| crystal | symmetry | system | method | remark | calculated minimum direct band gap [eV] | expt. |
|---|---|---|---|---|---|---|
| GaSb | - | - | r2SCAN+D4 | - | 0.483 | band gap 0.68 eV (sphalerite, 298 K) |
| 3R-MoS₂ | - | +3% [112̄0] uniaxial strain | BEEF-vdW | - | 1.520 | - |
| CsZnSb | P6̄m2, #187 | - | r2SCAN | - | 0.865 | - |
| ScGaN₂ | R3̄m, #166 | +2.4% [112̄0] uniaxial strain | revPBE0 | - | 4.701 | - |
| BaMgNF | P4/nmm, #129 | - | WC | - | 2.402 | - |
| Sr₃Ca₃GeO₈ | C2/m, #12 | - | M06-2X | - | 6.198 | - |
| Ag₄Cl₃Br | I4̄2m, #121 | -1.5% [001] uniaxial strain | PBEsol | - | 0.979 | - |
| Ge3Si | R3m | +2% biaxial strain in the (0001) plane, other dimensions held | GW (G0W0@HSE06) | - | 0.871 | - |
| RbYSnBr₆ | P312, #149 | lattice fixed to that of RbScSnBr₆ | HSE06 | - | 4.315 | - |
| SrMg₂AsSb | P3m1, #156 | lattice fixed to that of CaMg₂AsSb | evGW0@r2SCAN | - | 2.292 | - |
| InGaAl₂N₄ | P4̄2m, #111 | under biaxial strain of -1% in the (001) plane | PBEsol+D3(BJ) | - | 1.959 | - |
| Sr₂CaSe₃ | P3̄m1, #164 | - | evGW0@r2SCAN | - | 4.805 | - |
| RbScTe₂ | R3̄m, #166 | - | DD-PBE0 | - | 2.104 | - |
| AsSeBr | P3m1, #156 | - | r2SCAN+D3(BJ) | - | 1.401 | - |
| Pb₄HgSe₃Te₂ | R3m, #160 | - | DD-r2SCANH | doubtful: the cells may differ in a second way, such as a distortion that only some of them made, so their differences needn't come from the stated change | 1.033 | - |
| AlBP₂ | P3m1, #156 | +2% [112̄0] uniaxial strain | TASK | - | 1.756 | - |
| MgZn₄SSe₄ | R3m, #160 | - | HSE06 | - | 2.611 | - |
| CsSrBiBr₆ | P312, #149 | - | TASK | - | 4.852 | - |
| Rb₅AuI₄ | I4/mmm, #139 | under biaxial strain of +0.5% in the (001) plane | r2SCAN | - | 3.356 | - |
| BeHg3Se2Te2 | Cmm2 | - | mBJ | - | 0.838 | - |
| MgZnO2 | P-4m2 | +2% biaxial strain in the (001) plane | HSE06 | - | 3.465 | MgZnO2 (alloy, P63mc): band gap 4.5 eV (film) |
| orthorhombic perovskite YInO₃ | - | - | MS1 | - | 3.201 | - |
| C₃IN | P2₁/m, #11 | lattice fixed to that of C₃BrN | DD-r2SCANH | - | 5.036 | - |
| YScIn2N4 | R-3m | -0.8% uniaxial strain along [0001] | r2SCAN | - | 2.439 | - |